DFT results

[DFT-HSE06] orthorhombic lanthanum iron oxide (Pnma, orthorhombic): average volume per atom = 12.1 Å³ per atom; vs measured: volume 12.11 Å³/atom (diffraction)
[DFT-r2SCAN] diindium monoxide (P6222, hexagonal): average volume per atom = 22.8 Å³ per atom
[DFT-r2SCAN] V2CoGeSb (P-6m2, hexagonal): average volume per atom = 15.9 Å³ per atom
[DFT-r2SCAN] W2RuC (P-6m2, hexagonal): average volume per atom = 12.7 Å³ per atom
[DFT-r2SCAN] NaLiCuOF2 (P-1, triclinic): average volume per atom = 10.2 Å³ per atom
[r2SCAN+rVV10] PbNd2Si2Se8 (Cc): average volume per atom = 26.8 Å³ per atom
[DFT-r2SCAN] LiCr4AlC2 (Pmma, orthorhombic): average volume per atom = 11.6 Å³ per atom
[DFT-r2SCAN] SrCd2Te2O7 (C2, monoclinic): average volume per atom = 15.6 Å³ per atom
[DFT-r2SCAN] ScW2N5 (P-1, triclinic): average volume per atom = 13.3 Å³ per atom
[r2SCAN+rVV10] AsTeO4Br (Pnma, orthorhombic): average volume per atom = 17.3 Å³ per atom
[r2SCAN+rVV10] CsBiSe2 (R-3m, rhombohedral): average volume per atom = 33.5 Å³ per atom
[DFT-r2SCAN] Cr5B (I4/mmm): average volume per atom = 12.1 Å³ per atom
[DFT-r2SCAN] rock-salt lanthanum monoxide, spin-unpolarized: average volume per atom = 17.1 Å³ per atom
[DFT-r2SCAN] TiMo2Be9 (R-3m, rhombohedral): average volume per atom = 9.8 Å³ per atom
[r2SCAN+rVV10] ordered GeSe0.5S0.5 (P21/m, monoclinic): average volume per atom = 22.1 Å³ per atom
[DFT-r2SCAN] Co12Pd4N3 (I4/mmm, tetragonal): average volume per atom = 11.1 Å³ per atom
[r2SCANh] ordered Ga0.75Al1.25O3 (P-1, triclinic), spin-unpolarized: average volume per atom = 8.8 Å³ per atom
[r2SCAN+rVV10] In7P5S3 (R3m, rhombohedral): average volume per atom = 25.9 Å³ per atom
[DFT-r2SCAN] copper cobalt sulfide (Fd-3m, cubic): average volume per atom = 15.0 Å³ per atom; vs measured: volume 15.14 Å³/atom (diffraction)
[r2SCAN+D4] Ge2Sb4Te3 (P-3m1, trigonal): average volume per atom = 31.4 Å³ per atom
[DFT-r2SCAN] Mn2ZnSb2 (Amm2, orthorhombic): average volume per atom = 20.9 Å³ per atom
[DFT-r2SCAN] WC-type VN (P-6m2): average volume per atom = 8.5 Å³ per atom; vs measured: VN (Fm-3m): volume 8.82 Å³/atom (293 K, diffraction)
[DFT-r2SCAN] ScGa3O6 (Pna21, orthorhombic): average volume per atom = 10.8 Å³ per atom
[DFT-r2SCAN] Al2ZrN3 (Immm, orthorhombic): average volume per atom = 9.8 Å³ per atom
[DFT-r2SCAN] YTi3N5 (Pnna, orthorhombic): average volume per atom = 10.7 Å³ per atom
[DFT-r2SCAN] Ga5Ge3 (P-1, triclinic): average volume per atom = 20.8 Å³ per atom
[DFT-r2SCAN] Y2IrO5 (P-4m2, tetragonal): average volume per atom = 12.9 Å³ per atom
[DFT-r2SCAN] MgAl2SiO6 (R-3m): average volume per atom = 10.5 Å³ per atom
[DFT-r2SCAN] TcTe2O6 (P-421m, tetragonal): average volume per atom = 14.9 Å³ per atom
[DFT-r2SCAN] Ca3SiSe5 (P21): average volume per atom = 28.2 Å³ per atom
[SCAN] trilithium arsenide (P63/mmc, hexagonal): average volume per atom = 15.8 Å³ per atom; vs measured: volume 16.27 Å³/atom (diffraction)
[r2SCAN+rVV10] Y2PtSe4 (P21/m, monoclinic): average volume per atom = 22.8 Å³ per atom